crystal	space group	system	functional	remark	enthalpy of formation [eV/atom]	experiment
Hf1 N2 W1	P4/mmm	-	PBE	-	-0.76	-
Fe3 Ni5 Pt4	Pmmm	-	LDA	doubtful: it includes the strain energy of another functional's geometry	-0.12	-
Cu1 Pb1 S2	P4/mmm	-	PBEsol	-	-0.10	-
Ag2 Ni1 Sn1	Pm	-	r2SCAN	-	0.10	-
C4 Ge2 Si5 Sn1	R3	-	MACE-MPA-0 (machine-learned potential)	-	0.25	-
Br2 Mg1 P2 Y2	R3m	-	PET-OMat-S (machine-learned potential)	-	-1.33	-
Au2 Br1 Cl1	P3m1	-	optB88-vdW	-	-0.02	-
HfTi2V3N6	C2/m	-	r2SCAN	-	-1.58	-
Hg6S5Se	P3m1	-	PET-MAD-S 1.6 (machine-learned potential)	-	-0.23	-
Cd4 Ga2 O7	P6_3/mmc	-	PBEsol	-	-1.26	-
TaNbCo4	F-43m	-	PBEsol	-	-0.23	-
Ba4Nb2O9	P-3m1	-	SevenNet-l3i5 (machine-learned potential)	-	-2.78	-
Co1 O2 Zn1	R-3m	initially R-3m	r2SCAN	not the ground state; doubtful: it includes the strain energy of another functional's geometry	-1.32	-
Co6 Fe1 Mn1	P4/mmm	-	SevenNet-0 (machine-learned potential)	-	-0.01	-
Al1 B1 In2 N4	I-42m	-	PBE	-	-0.28	-
TiSnSe	P3m1	-	WC	doubtful: it includes the strain energy of another functional's geometry	-0.60	-
Br2 N2 Nb1 W1	P-6m2	-	PBEsol	-	0.02	-
Mg3 Pb1	P6_3/mmc	-	PBEsol	-	-0.07	-
Zn3S2Se	P3m1	P3m1 order with 17% unlike pairs	PET-OMat-S (machine-learned potential)	-	-0.77	-
Al2 In1 S6 Sc1	Cm	-	PBEsol	-	-1.13	-
ScNiAs	F-43m	-	PBEsol	-	-1.03	-
Cd2 Li2 N1 P1	R3m	-	PET-OMat-S (machine-learned potential)	-	-0.18	-
Ba3 La2 S6	I4/mmm	-	PET-OMAD-S (machine-learned potential)	-	-1.92	-
Co2RuPtSi8	Pmm2	-	PBEsol	doubtful: it includes the strain energy of another functional's geometry	-0.50	-
vacancy-ordered double perovskite rubidium hexachlorotitanate	Fm-3m	-	PBEsol	doubtful: it includes the strain energy of another functional's geometry	-1.88	formation enthalpy -1778 kJ/mol (powder, 298.15 K, National Bureau of Standards evaluation of solution calorimetry and decomposition pressures)
Ba2 Co1 P3	P2_1/c	-	PBE	-	-0.81	-
Mg2 O3 Zn1	Immm	-	PBE	-	-2.26	-
NiV2	Fm-3m	-	PBE	-	0.46	-
VFe3N	Pm-3m	-	MACE-MPA-0 (machine-learned potential)	-	-0.16	-
MgZnO2	Cmmm	-	LDA	-	-2.15	-
CuCd4As3	P-6m2	-	MACE-MPA-0 (machine-learned potential)	doubtful: it relaxed to a cell whose proportions differ from the given one's by over 8%	0.12	-
Ag3 Ni3 Sn2	Pm	-	PBE	doubtful: it includes the strain energy of another functional's geometry	0.21	-